Compound, Symmetry, Case, Theory, "ΔG_pbx (pH 7, 1.23 V) [eV atom⁻¹]", "Mole fraction of constituent elements other than O and H leached or evolved as gas at 1.23 V, pH 7 [%]", Volume ratio of oxygen-containing solid products to the parent phase at pH 7 and 1.23 V
La2Zr2O7, Fd-3m, pH: 7, "a Pourbaix diagram (r²SCAN, with tabulated energies of ions and oxides)", 0.11, 50, 0.4
orthorhombic RaSbO2Cl, Cmcm, pH: 7, "a Pourbaix diagram (r²SCAN+rVV10, with tabulated energies of ions and oxides)", 0.47, 100, 0.0